PBEsol predicts that trigonal MgHgZnS₃ (P3m1) has a heat of formation of -0.77 eV atom⁻¹.
r2SCAN predicts that CsCl-type MgRh (Pm-3m) has a N(E) within ~0.2 eV of EF of 0.492 states/eV per atom and a mean magnitude of the group velocity on the Fermi surface of 7.385 10⁵ m/s.
PBE predicts that NbSTe (F-43m) (remark: without LO-TO splitting) has an ω_max(Γ) of 377 cm^-1.
r2SCAN gives orthorhombic Ba₂TiSnO₆ (Pmm2) (-1.6% [001] uniaxial strain) an E_strain of 2.184 meV/atom and an axial stress under uniaxial loading (tensile positive) of -2.973 GPa.
PET-OMat-S (machine-learned potential) gives trigonal Ta₆CN₂ (P-31m) (P-31m site ordering, fraction of unlike pairs = 33%) a bulk modulus B of 279 GPa.
In the lab, unstrained AlSb (F-43m) shows an electron mass of 0.39 m_e (300 K). PBE gives AlSb (under biaxial strain of -1.5% in the (001) plane) a me* of 0.31 m_0.
MACE-MPA-0 (machine-learned potential) predicts that orthorhombic CoCuSi₂ (Pmn2₁) has a V/N of 12.5 Å^3/atom.
PBE predicts that orthorhombic NbTi₂MoC₄ (Cmm2) has a heat of formation of -0.15 eV atom⁻¹.
GFN1-xTB (tight binding) predicts that Sn (P63/mmc) (+1.6% biaxial strain in the (11-20) plane, other dimensions held) has an E_strain of 7.079 meV/atom and a mean biaxial stress (tension positive) of 1.972 GPa.
r2SCAN+D3(BJ) gives chalcopyrite MgSiN2 (I-42d) (remark: doubtful: it includes the strain energy of another functional's geometry) an energy relative to the Pna21 phase of 32.78 meV/atom.
PBE predicts that Ca2SrTi3O9 (Amm2) (-3% uniaxial strain along [100]) has an orientationally averaged effective hole mass (harmonic average) of 1.261 m_0.
Measurements on NbAs (I41md) find a bulk modulus of 179.6 GPa (tetragonal, powder, 300 K, high-pressure XRD). LDA gives NbAs (I41md) a bulk modulus B of 186 GPa.
HSE06 predicts that a freestanding sheet of MnCl₂ (remark: not the ground state) has a largest atomic spin magnetic moment of 4.564 Bohr magnetons.
WC predicts that cubic PbSrCrBiSe₆ (F-43m) (in the BaSrCrBiSe₆ lattice) has a magnetic moment of 0.27 μB/atom.
PBE predicts that orthorhombic VTaSe₄ (Cmmm) has a magnetic moment of 0.29 μB/atom.
PBE gives a sheet of W2MoS6 (+4.8% uniaxial strain along a shortest lattice vector, other dimensions held) an orientationally averaged effective hole mass (harmonic average) of 1.823 m_0.
PBE gives Cd2TiGeO6 (R3) (+1% biaxial strain in the (0001) plane) a calculated direct band gap of 2.262 eV.
PBEsol predicts that tetragonal Pb₂BiTaO₆ (P4/mmm) has a calculated density of 9.988 g/cc, a mean NN distance of 2.223 Å, a unit-cell parameter a of 4.206 Å, a cell length c of 8.463 Å and an avg. NN distance at the Ta site (2 neighbors) of 1.932 Å.
PBE gives orthorhombic ZnSiO₃ (Ibam) (+1.2% [001] uniaxial strain) an orientationally averaged effective hole mass (harmonic average) of 1.628 m_0, an E_strain of 1.118 meV/atom and an axial stress under uniaxial loading (tensile positive) of 2.085 GPa.
HSE03 gives Sn2ZrTiO6 (Pmm2) (+3% uniaxial strain along [001]) (remark: doubtful: the step to a band edge, which was taken from another method's bands, may not hold here) a calculated band gap of 2.62 eV.
r2SCAN gives rhombohedral ordered Hf₀.₅Zr₀.₅Se₂ (R-3m) (under biaxial strain of +1% in the (0001) plane) a DOS at EF of 0.159 states/eV per atom, an E_strain of 2.352 meV/atom and a mean biaxial stress (tension positive) of 1.753 GPa.
PBEsol gives monoclinic ordered InGa₀.₅Al₀.₅O₃ (Cm) (under biaxial strain of +2% in the (001) plane) an orientationally averaged effective hole mass (harmonic average) of 2.649 m_0, an E_strain of 5.923 meV/atom and a mean biaxial stress (tension positive) of 4.175 GPa.
LDA predicts that orthorhombic AlBNSb (Pmm2) (1.5 GPa) has a N(E) within ~0.2 eV of EF of 0.238 states/eV per atom.
rSCAN predicts that monoclinic SnGeSiN₄ (Pm) (under biaxial strain of +4.5% in the (100) plane) has a me* of 0.23 m_0.
PBEsol predicts that orthorhombic ordered Na₀.₂₅Li₀.₇₅H (Pmmm) (under biaxial strain of +1.5% in the (100) plane) has an orientationally averaged effective hole mass (harmonic average) of 0.612 m_0, an E_strain of 0.602 meV/atom and a mean biaxial stress (tension positive) of 1.294 GPa.
SevenNet-0 (machine-learned potential) gives monoclinic ordered Y₃Sc₀.₅Al₀.₅N₄ (C2/m) (-3% [001] uniaxial strain) a V/N of 13.5 Å^3/atom.
PET-OMat-S (machine-learned potential) predicts that tetragonal ordered Ti₀.₅Zr₀.₅N (P4/mmm) has a heat of formation of -1.73 eV atom⁻¹.
r2SCAN gives rhombohedral BAlSb₂ (R3m) (+1% equibiaxial strain in (0001), other strain components zero) an E_strain of 2.302 meV/atom and a mean biaxial stress (tension positive) of 1.510 GPa.
rigid-ion Morse (force field) predicts that monoclinic Si₂GeO₆ (C2) (under biaxial strain of +1.2% in the (001) plane) has an E_strain of 0.882 meV/atom and a mean biaxial stress (tension positive) of 0.859 GPa.
GFN1-xTB (tight binding) gives trigonal In₂AlP₂As (P3m1) an isotropic shear modulus μ (Hill approximation) of 21.57 GPa, a Hill-averaged Young's modulus of 58.18 GPa, an elastic modulus C11 of 101.1 GPa, an elastic modulus C12 of 53.34 GPa, an elastic modulus C13 of 44.14 GPa and an elastic modulus C33 of 93.64 GPa.
RPBE predicts that trigonal ordered In₀.₅Ga₀.₅As₀.₅Sb₀.₅ (P3m1) (under biaxial strain of -0.8% in the (10-10) plane) has a N(E) within ~0.2 eV of EF of 0.083 states/eV per atom.
PET-MAD-S 1.6+D3(BJ) (machine-learned potential) gives orthorhombic Ca₃MgF₈ (Cmmm) (-3% equibiaxial strain in (010), other strain components zero) an E_strain of 17.63 meV/atom and a mean biaxial stress (tension positive) of -8.052 GPa.